Simulation summary

formula & space group & system & experimental value & method & result \\
\hline
SrMgCuAs2 & P3m1 & - & - & PBE & N(E) within ~0.2 eV of E$_F$ 0.482 states/eV per atom \\
Ag3AsO3 & R3c & +2% biaxial strain in the (0001) plane, other dimensions held & - & AM05 & reciprocal of the direction-averaged inverse hole effective mass 1.167 m0 \\
Li$_5$FeGe$_2$O$_8$ & C2, #5 & - & - & PBE+U & formation energy -2.23 eV per atom \\
1T-nickel ditelluride & - & biaxially strained by +2% in the (0001) plane, cell otherwise fixed & unstrained NiTe2 (P-3m1): band gap 0 eV (a metal, no gap) & LDA & computed band gap E$_g$ 0.00 eV \\
TaMoGe2Si2 & Amm2, orthorhombic & - & - & MACE-MPA-0 (machine-learned potential) & formation energy -0.28 eV per atom \\
PtCu$_2$ & Fm$\bar{3}$m, #225 & lattice parameters set to PtAl$_2$ values & - & PBEsol & Hill-averaged shear modulus G$_H$ 6.15 GPa; Hill-averaged Young's modulus 18.04 GPa; elastic stiffness constant C$_{11}$ 90.15 GPa; elastic stiffness constant C$_{12}$ 85.27 GPa; elastic stiffness constant C$_{44}$ 11.22 GPa \\
In$_3$GaS$_4$ & Cm, #8 & - & - & PBE+D3 & conduction-band effective mass 0.16 m0 \\
beta-cobalt & - & - & saturation moment per atom 1.7 μB (fcc, bulk phase value) & LDA (VWN) & total magnetic moment per atom 1.55 μ_B/atom \\
GeSi$_4$C$_5$ & I$\bar{4}$m2, #119 & uniaxial [110] strain of +2.4%, laterally clamped & - & LDA & E$_{strain}$ 7.429 meV atom⁻¹; uniaxial stress (tension positive) 9.495 GPa \\
MgCu$_2$O$_3$ & P4mm, #99 & at a pressure of 12 GPa & MgCu2O3 (Pmmn) at ambient pressure: volume 9.94 Å³/atom (diffraction) & LDA & volume 9.0 Å³/atom \\
TaVC$_2$ & R$\bar{3}$m, #166 & - & - & PET-OMat-S (machine-learned potential) & elastic stiffness constant C$_{44}$ 203.0 GPa; Poisson's ratio ν$_H$ in the Hill approximation 0.237; longitudinal acoustic velocity (polycrystalline average) 7.106 km s⁻¹; polycrystalline transverse sound velocity 4.172 km s⁻¹; elastic-constant Debye temperature T$_D$ 635.1 K \\
NbTi$_2$MoS$_8$ & P$\bar{6}$m2, #187 & -1.6% axial strain in the [11$\bar{2}$0] direction & - & PBE+D3(BJ) & N(E) within ~0.4 eV of E$_F$ 0.395 states/eV per atom; E$_{strain}$ 2.518 meV atom⁻¹; uniaxial stress (tension positive) -2.680 GPa \\
WTiSi$_2$ & Pmc2$_1$, #26 & - & - & SevenNet-0 (machine-learned potential) & min. optical phonon freq. at Γ (imag. as negative) 90.13 cm^-1 \\
LuPdIn & P$\bar{6}$2m, #189 & +2% biaxial strain parallel to (0001) & - & optB88-vdW & N(E) within ~0.2 eV of E$_F$ 0.654 states/eV per atom \\
Cd$_3$SSe$_2$ & Cc, #9 & - & - & HSE06@PBE & computed band gap E$_g$ 1.43 eV \\
zirconium titanate & Cmmm, #65 & -1.5% axial strain in the [001] direction & - & rigid-ion Morse (force field) & E$_{strain}$ 2.833 meV atom⁻¹; uniaxial stress (tension positive) -5.233 GPa \\
AlB$_3$N$_3$P & P3m1, #156 & at a pressure of 0.5 GPa & - & PBE+D3(BJ) & volume change -0.307 % \\
HfZrCuAl & F$\bar{4}$3m, #216 & - & - & PET-OMat-S (machine-learned potential) & elastic stiffness constant C$_{11}$ 69.04 GPa; elastic stiffness constant C$_{12}$ 100.2 GPa; elastic stiffness constant C$_{44}$ -25.02 GPa \\
YSi$_2$NbO$_8$ & I$\bar{4}$, #82 & biaxially strained by +1.5% in the (100) plane, cell otherwise fixed & - & PBEsol & mean NN distance 1.749 Å; smallest first-neighbour distance of silicon 1.665 Å; maximum first-shell bond length around silicon 1.678 Å \\
HfZrO4 & P-4m2 & +3% uniaxial strain along [110] & - & SevenNet-0 (machine-learned potential) & E$_{strain}$ 12.33 meV atom⁻¹; uniaxial stress (tension positive) 11.60 GPa \\
TiIrGe2 & Pmn21 & - & - & PBE & N(E) within ~0.2 eV of E$_F$ 0.632 states/eV per atom \\
BaPbRu2O6 & Imm2 & - & - & MACE-MPA-0 (machine-learned potential) & volume 13.2 Å³/atom \\
Mg$_2$TiSiO$_6$ & R3, #146 & at a pressure of 3 GPa & - & MACE-MPA-0 (machine-learned potential) & volume 9.6 Å³/atom \\
RuIrSi$_4$ & R$\bar{3}$m, #166 & +0.5% biaxial strain parallel to (0001) & - & PBE & out-of-plane strain ε$_⊥$ for the (0001) orientation -0.792 % \\